Calculated properties

crystal, space group, system, functional, remark, result, expt.
tetragonal Co-Pd compound Co2Pd, I4/mmm, "(110) facet, film 7.4 angstroms in thickness", MEAM (force field), -, γ_surf 2.14 J/m2, -
GeSSe, -, "neutral Se vacancy (V_Se) in a sheet, with -1% equibiaxial in-plane strain applied to a 36-atom cell", r²SCAN, doubtful, electron work function 5.21 eV, -
cubic Si5C3, P-43m, -, GGA-PBE, -, density 2.886 g/cm3; mean nearest-neighbour (NN) spacing 1.998 angstrom; cell length a 4.665 angstrom; average distance from Si to its 4 nearest neighbors 2.057 angstrom; average distance from C to its 4 nearest neighbors 1.971 angstrom, -
hexagonal La-Sn compound La5Sn3, P6_3/mcm, "Ga substitutional on Sn (Ga_Sn), dopant: Ga, 16.7%", GGA-PBEsol, -, electronic DOS in a window of about ±0.4 eV centered on the Fermi energy 1.138 states/eV per atom, -
In3GaSb4, Cm, "(010) surface, 9.3 Å film", GGA-PBE, -, γ_surf 0.35 J/m2, -
KCo2In9, P6/mmm, "neutral Co vacancy, 24-atom cell", GGA-PBEsol, -, electronic DOS in a window of about ±0.4 eV centered on the Fermi energy 0.427 states/eV per atom, -
monoclinic GaAlPSb, Cm, "(10-10) biaxial strain ε∥ = -1.5%, ordered-cell indexing", GGA-PBEsol, -, cell length a 7.148 angstrom; cell length b 4.026 angstrom; length of lattice vector c 7.043 angstrom, -
tetragonal strontium titanate, -, "neutral O vacancy (V_O) (4-fold site), cell size N_atoms = 40", r²SCAN, "doubtful: the moment doesn't fit the electron count, so bands are partly filled on this k-mesh", calculated width of the largest electronic gap close to EF 1.852 eV; calculated HOMO-LUMO gap 0.000 eV, "undoped SrTiO3 (perovskite, I4/mcm): band gap 3.22 eV (single crystal, 8 K, photoluminescence)"
CdI2-type magnesium iodide, -, -, PW91, -, average electron effective mass 0.49 m₀, -
monoclinic Au-Ag compound AuAg2, Cm, "neutral Au vacancy (V_Au) (site 2 of 4), 36-atom cell, Au-rich growth conditions", LDA, doubtful: it includes the strain energy of another functional's geometry, formation energy 1.42 eV, -
MnRuP2, Pmc21, -, GGA-PBE, -, average volume per atom 12.4 Å³ per atom, -
monoclinic PdNb2S3Se3, Cm, "atomically thin sheet, 1L", r²SCAN+D3(BJ), -, cleaving energy 0.44 J/m2, -
InB2P3, Imm2, -, GGA-PBEsol, -, cell length a 3.411 angstrom; cell length b 10.45 angstrom; length of lattice vector c 5.085 angstrom; density 4.202 g/cm3; mean nearest-neighbour (NN) spacing 2.066 angstrom; smallest interatomic separation 1.985 angstrom, -
rhombohedral GeSi3, R3m, "(11-20) facet, 3.9 Å slab, dangling bonds saturated with H", HSE06@PBE, -, ionization potential (IP) 5.44 eV, -
trigonal Ta2Mo2CN3, P3m1, "neutral Mo vacancy (V_Mo) (site 1 of 2), cell size N_atoms = 32", LDA, -, electronic DOS in a window of about ±0.4 eV centered on the Fermi energy 0.408 states/eV per atom, -
cubic Ca3PCl3, -, "C substitutional on P (C_P), 1 in every 4 substituted", GGA-PBEsol, "doubtful: the moment doesn't fit the electron count, so bands are partly filled on this k-mesh", calculated width of the largest electronic gap close to EF 1.495 eV; calculated HOMO-LUMO gap 0.000 eV, -